Computed values

Formula, Symmetry, Case, Theory, Theoretical band gap [eV], measured
Si₃Ge₂C₃, Cmm2, "+1.5% biaxial strain in the (001) plane, other dimensions held", mBJ, 0.26, -
TiNbC, R3m, -, r²SCAN, 0.00, -
monoclinic CoGe, C2/m, +1.2% biaxial strain in the (001) plane, PBEsol, 0.00, "unstrained CoGe (P213): band gap = 0 eV (metallic, no gap)"
Ba₂LaSbO₆, C2/m, at 12 GPa, PW91, 3.79, -